Hg2TeS (P4/mmm, tetragonal) by PW91 (remark: doubtful) -> density of electronic states g(E) within roughly 0.2 eV on either side of the Fermi level 0.666 states/eV per atom, ⟨v_F⟩ 4.964 10⁵ m/s
B2 LiAu by RPBE -> density of electronic states g(E) within roughly 0.2 eV on either side of the Fermi level 0.230 states/eV per atom, ⟨v_F⟩ 11.38 10⁵ m/s
α-Zr (P63/mmc, hexagonal) by AM05 -> density of electronic states g(E) within roughly 0.2 eV on either side of the Fermi level 1.007 states/eV per atom, direction-averaged ω_p 4.111 eV, Drude plasma frequency for light polarized in the basal plane 3.925 eV, Drude plasma frequency for light polarized along c 4.458 eV, ρ_0λ averaged over transport directions 12.62 10⁻¹⁶ Ω m², ρλ figure of merit for basal-plane transport 15.20 10⁻¹⁶ Ω m²
simple cubic Sn by WC (remark: doubtful) -> density of electronic states g(E) within roughly 0.2 eV on either side of the Fermi level 0.597 states/eV per atom
Ni2In-type Cu2In, at 2.5 GPa by DFT (r2SCAN) -> density of electronic states g(E) within roughly 0.2 eV on either side of the Fermi level 0.182 states/eV per atom
Hg2Cd2O3S (P4/mmm) by DFT (PBE) -> density of electronic states g(E) within roughly 0.2 eV on either side of the Fermi level 0.144 states/eV per atom
shandite-type Ni3Sn2S2 (R-3m, rhombohedral), +1% biaxial strain in the (11-20) plane by vdW-DF2 -> density of electronic states g(E) within roughly 0.2 eV on either side of the Fermi level 0.454 states/eV per atom, strain energy 0.768 meV/atom, avg. in-plane stress (+ = tension) 0.624 GPa
hcp Pb (P63/mmc) by DFT (PBE) -> density of electronic states g(E) within roughly 0.2 eV on either side of the Fermi level 0.579 states/eV per atom, direction-averaged ω_p 8.378 eV, Drude plasma frequency for light polarized in the basal plane 8.234 eV, Drude plasma frequency for light polarized along c 8.659 eV, ρ_0λ averaged over transport directions 8.828 10⁻¹⁶ Ω m², ρλ figure of merit for basal-plane transport 9.172 10⁻¹⁶ Ω m²; vs experiment: Pb (Fm-3m): plasma energy = 7.36 eV (Drude fit by eye to infrared optical constants)
InGaS2 (P4/mmm) by DFT (PBEsol) -> density of electronic states g(E) within roughly 0.2 eV on either side of the Fermi level 0.362 states/eV per atom
V2NbN3 (P-6m2, hexagonal) by DFT (PBEsol) (remark: doubtful) -> density of electronic states g(E) within roughly 0.2 eV on either side of the Fermi level 0.162 states/eV per atom
TiCoSi (P-62m, hexagonal), +0.75% uniaxial strain along [0001] by DFT (PBEsol) -> density of electronic states g(E) within roughly 0.2 eV on either side of the Fermi level 0.699 states/eV per atom, strain energy 0.305 meV/atom, uniaxial stress (tension positive) 1.655 GPa
TaW3 (Pm-3n), +2% biaxial strain in the (110) plane, other dimensions held by DFT (LDA) -> density of electronic states g(E) within roughly 0.2 eV on either side of the Fermi level 0.706 states/eV per atom, strain energy 25.53 meV/atom, avg. in-plane stress (+ = tension) 12.05 GPa
SnMoSe4 (P3m1, trigonal), on the lattice of SnMoS4 by rev-vdW-DF2 (remark: doubtful) -> density of electronic states g(E) within roughly 0.2 eV on either side of the Fermi level 0.218 states/eV per atom
Ti3Pb (P63/mmc, hexagonal), +3.6% biaxial strain in the (0001) plane, other dimensions held by DFT (r2SCAN) -> density of electronic states g(E) within roughly 0.2 eV on either side of the Fermi level 1.207 states/eV per atom, strain energy 33.75 meV/atom, avg. in-plane stress (+ = tension) 7.814 GPa
Ta2Se3 (P21/m, monoclinic) by DFT (PBE) -> density of electronic states g(E) within roughly 0.2 eV on either side of the Fermi level 0.409 states/eV per atom
NbOsO4 (Cmmm), +2% uniaxial strain along [100] by BLYP -> density of electronic states g(E) within roughly 0.2 eV on either side of the Fermi level 0.488 states/eV per atom